[MACE-MPA-0+D3(BJ) (machine-learned potential)] SnSiO₄ in P321, trigonal: energy of formation = -2.20 eV/atom
[rev-vdW-DF2] zinc selenide (ZnSe) in I4/mmm, tetragonal: volume = 22.4 Å³/atom; vs expt.: ZnSe (F-43m): volume 22.55 Å³/atom (diffraction)